DFT results

As measured, unstrained PbO (P4/nmm) has a smallest direct gap of 2.84 eV (300 K, optical absorption). According to HSE06, litharge (PbO) (-1.5% isotropic strain within the (110) plane) has a calculated smallest direct gap of 3.244 eV.